HSE03 run on ZnPb₃STe₂Se (Pm), uniaxial ε_[001] = +2.4%, ε⊥ = 0 finished: calculated min. direct gap = 1.250 eV
MACE-MPA-0 (machine-learned potential) run on Zn3CdO8 (R-3) finished: K0 = 131 GPa
WC run on Cd₄MgAgLa (P4/mmm) finished: E_form = -0.1 eV/atom
r²SCAN run on CdK₂SiO₄ (I4̄) finished: atomic volume = 16 Å³/atom
r²SCAN0 run on Sn₃Cd₂O₈ (C2/m), at 4.5 gigapascals finished: calculated min. direct gap = 4.378 eV
r²SCAN+SOC run on AgAl6 (C2/m), on the lattice of CuAl6 finished: electronic DOS in a window of about ±0.2 eV centered on the Fermi energy = 0.362 states/eV per atom
GGA-PBEsol run on HfTiMoAg (P4mm) finished: min. optical phonon freq. at Γ (imag. as negative) = 98.39 1/cm
WC run on Cr₄MnCaSe₈ (F4̄3m) finished: largest on-site spin moment = 4.178 Bohr magnetons
BLYP run on SiS2 (Pna21), -0.75% biaxial strain in the (001) plane finished: calculated min. direct gap = 3.300 eV
HSE run on Al₂BaO₄ (Ama2) finished: calculated bandgap energy = 5.6 eV; vs expt.: Al2BaO4 (P63): optical gap = 6.5 eV (roughly, at 10 K, by ultraviolet excitation spectroscopy, on a powder)
r²SCAN run on CaRhNiGe2 (I-4m2) finished: E_form = -0.7 eV/atom
rVV10 run on CaO₄ (P2/m) (remark: doubtful) finished: c-axis lattice parameter = 6.117 Å
HSE06+D3(BJ) run on Ga₅InTe₃Se₃ (Cm) finished: min. optical phonon freq. at Γ (imag. as negative) = 44.33 1/cm
GGA-PBEsol run on Cu₂Y₂Te (P6̄m2) finished: electronic DOS in a window of about ±0.2 eV centered on the Fermi energy = 0.628 states/eV per atom
mBEEF run on MgTiF6 (Fm-3m) (remark: doubtful) finished: effective mass of electrons = 6.64 mₑ
MACE-MPA-0 (machine-learned potential) run on RhTa (Cmcm) finished: min. optical phonon freq. at Γ (imag. as negative) = 76.27 1/cm